DFT results

With WC, we obtain for ordered Sn<sub>0.25</sub>Si<sub>0.75</sub>O<sub>2</sub> [C2/m] (+0.5% biaxial strain parallel to (100)) an average volume per atom of 9.0 Å³/atom.
With r2SCAN, we obtain for wurtzite SiGe [P63mc] an average volume per atom of 21.4 Å³/atom.
Calculations on VNbC<sub>2</sub> [Imma] with r2SCAN yield an average volume per atom of 10.2 Å³/atom.
Calculations on ordered W<sub>0.25</sub>Mo<sub>0.75</sub>C [P6<sub>3</sub>/mmc] (-2.4% biaxial strain parallel to (0001)) with LDA yield an average volume per atom of 9.8 Å³/atom.
With PBE, we obtain for Co2PdPtCu4 [P4mm] (at 15 GPa) an average volume per atom of 11.8 Å³/atom.
With PET-OMAD-S (machine-learned potential), we obtain for YLuSi<sub>2</sub>O<sub>7</sub> [C2] (+0.8% biaxial strain parallel to (001)) an average volume per atom of 12.9 Å³/atom.
With EAM (force field), we obtain for Au3Ag2Cu2Al2 [P3m1] (at 3 GPa) an average volume per atom of 15.6 Å³/atom.
Calculations on cubic SrHfO<sub>3</sub> with PBE yield an average volume per atom of 14.2 Å³/atom.
With revPBE, we obtain for CuGaSeTe [I212121] (+3% biaxial strain in the (001) plane) an average volume per atom of 27.3 Å³/atom.
Calculations on ordered Ge<sub>0.5</sub>Si<sub>2.5</sub>N<sub>4</sub> [I-4] with PET-OMat-S+D3(BJ) (machine-learned potential) yield an average volume per atom of 9.9 Å³/atom.
With MACE-MPA-0 (machine-learned potential), we obtain for LaLuAl<sub>2</sub>O<sub>6</sub> [I-42m] (under uniaxial strain of +1% in the [110] direction) an average volume per atom of 10.6 Å³/atom.
Measurements on unstrained CuGaS2 (I-42d) find a volume of 18.72 Å³/atom (diffraction). Calculations on CuGaS<sub>2</sub> [P3m1] (-1% biaxial strain parallel to (0001)) with PBE+D3 yield an average volume per atom of 18.8 Å³/atom.
Experiment gives unstrained GaAs (F-43m) a volume of 22.59 Å³/atom (diffraction). Calculations on cubic GaAs (under uniaxial strain of +2% in the [110] direction) with PBE+D3(BJ) yield an average volume per atom of 23.1 Å³/atom.
With PBE, we obtain for ZnHgSeTe [Pmm2] (+4.5% biaxial strain parallel to (001)) an average volume per atom of 30.8 Å³/atom.
With SevenNet-l3i5 (machine-learned potential), we obtain for AuNiCd<sub>2</sub>Pb<sub>2</sub> [F222] an average volume per atom of 22.7 Å³/atom.
With PBE, we obtain for Cu<sub>3</sub>BiP<sub>2</sub>Cl<sub>2</sub> [Fmm2] an average volume per atom of 20.9 Å³/atom.
Calculations on ordered Sc<sub>0.75</sub>Al<sub>0.25</sub>N [C2/m] with MACE-MPA-0 (machine-learned potential) yield an average volume per atom of 10.8 Å³/atom.
Calculations on L12 Ni<sub>3</sub>Pt [Pm-3m] (+1.5% biaxial strain parallel to (001)) with MEAM (force field) yield an average volume per atom of 12.1 Å³/atom.
With PET-OMAD-S (machine-learned potential), we obtain for SnAsGe<sub>2</sub> [Pmm2] (at 8 GPa) an average volume per atom of 19.0 Å³/atom.
With LAK, we obtain for ordered Sn<sub>0.5</sub>Ge<sub>0.5</sub> [P6<sub>3</sub>mc] an average volume per atom of 30.7 Å³/atom.
With PBE, we obtain for ordered Ga<sub>0.5</sub>Al<sub>0.5</sub>P [P3m1] (P3m1 configuration, 50% heteroatomic pairs) an average volume per atom of 20.9 Å³/atom.
Calculations on Cs<sub>6</sub>ZnSnTe<sub>6</sub> [Cm] with PBE yield an average volume per atom of 50.5 Å³/atom.
With rigid-ion Morse (force field), we obtain for MgZnAl<sub>4</sub>O<sub>8</sub> [F-43m] (+2.25% biaxial strain parallel to (001)) an average volume per atom of 9.5 Å³/atom.
In experiments on InSb (F-43m), the volume is 33.98 Å³/atom (diffraction). Calculations on InSb [P4/nmm] with optB88-vdW yield an average volume per atom of 28.7 Å³/atom.
With SevenNet-0 (machine-learned potential), we obtain for Lu<sub>4</sub>ScGaAl<sub>2</sub>O<sub>12</sub> [R3] (under uniaxial strain of +1.2% in the [1-100] direction) an average volume per atom of 11.7 Å³/atom.
With PET-OMat-S (machine-learned potential), we obtain for MgAl [R-3m] (under uniaxial strain of +0.5% in the [1-100] direction) an average volume per atom of 19.5 Å³/atom.
Calculations on CoPtNi2Si4 [Pm] with SevenNet-l3i5 (machine-learned potential) yield an average volume per atom of 12.8 Å³/atom.
Calculations on NbWS<sub>4</sub> [Cm] with r²SCAN+D3(BJ) yield an average volume per atom of 18.5 Å³/atom.
With PET-MAD-S 1.6 (machine-learned potential), we obtain for KWN<sub>2</sub>F [P4/mmm] an average volume per atom of 13.2 Å³/atom.
With LAK, we obtain for VMo<sub>3</sub>N<sub>4</sub> [P-3m1] an average volume per atom of 10.0 Å³/atom.
With PBE, we obtain for LaNdO<sub>3</sub> [P3m1] (-0.5% biaxial strain parallel to (0001)) an average volume per atom of 15.9 Å³/atom.
Calculations on Ce<sub>2</sub>GaSb<sub>4</sub>As [I4mm] with PET-OMat-S (machine-learned potential) yield an average volume per atom of 25.0 Å³/atom.